## orthorhombic NaPbLaTe3 (space group Imm2)
hybrid DFT (HSE06) results
calculated direct band gap: 2.20 eV

## tetragonal SnSiSe4 (space group I-4)
DFT (r2SCAN) results
formation energy from the elements: -0.5 eV atom⁻¹

## Ag2PdO3 (space group R32)
DFT (r2SCAN) results
net magnetization: 0.0 μ_B/atom

## hexagonal ScPt4Sn5 (space group P-6m2)
DFT (PBEsol) results
min. optical phonon freq. (Γ point): 37 1/cm
ω_max(Γ) without LO-TO splitting: 178 1/cm
vibrational frequency of scandium moving in phase with its own copies: 164 1/cm

## rhombohedral MoZn3Ga3 (space group R3)
DFT (r2SCAN) results
average volume per atom: 16 A^3/atom

## tetragonal CdZn2As2 (space group I41/acd)
hybrid DFT (HSE06) results
calculated direct band gap: 0.83 eV

## monoclinic NbWO2Cl4 (space group Cm)
optB86b-vdW results
average volume per atom: 20 A^3/atom

## trigonal RbK2Bi3S6 (space group P-3m1)
r2SCAN+rVV10 results
density ρ: 4.98 g/cm^3
signed distance to the hull of all other phases (positive above): 0 meV atom⁻¹
atomisation energy per atom: 3.34 eV atom⁻¹

## orthorhombic ZrCoGe (space group Pnma), (201) surface
DFT (r2SCAN) results
work function φ: 3.9 eV

## hexagonal SrAgAs (space group P63/mmc)
rev-vdW-DF2 results
average volume per atom: 25 A^3/atom
experiment: volume = 24.55 Å³/atom (diffraction)

## orthorhombic Ba11InSb2As7 (space group Iba2)
r2SCAN+rVV10 results
phonon mean free path at 50% cumulative lattice thermal conductivity at 300 K (BTE, r2SCAN): 28.2 nm
4-phonon to total scattering rate ratio for heat-carrying modes (phonon BTE, r2SCAN, 300 K): 10.3 %

## rhombohedral Cu3ZnGa3 (space group R-3m)
DFT (r2SCAN) results
formation energy from the elements: -0.1 eV atom⁻¹